## Heusler YPd2Sn
r2SCAN results
electronic density of states at the Fermi level N(EF): 0.46 per eV per atom

## Tl3Re2OBr10 in I4/mmm
r²SCAN+rVV10 results
mean Bader atomic volume of thallium: 30.7 Å³
mean Bader atomic volume of rhenium: 13.9 Å³
mean Bader atomic volume of oxygen: 13.2 Å³
mean Bader atomic volume of bromine: 33.2 Å³

## C2H6ClN5O4 in P-1
r²SCAN+rVV10 results
volume per atom: 9.4 Å³/atom
observed: volume 9.80 Å³/atom (150 K, diffraction)

## Hf2IrIn in P4/mmm
r2SCAN results
volume dependence of the magnetic moment, ∂ln m/∂ln V: 3.87
bulk modulus (K): 139 GPa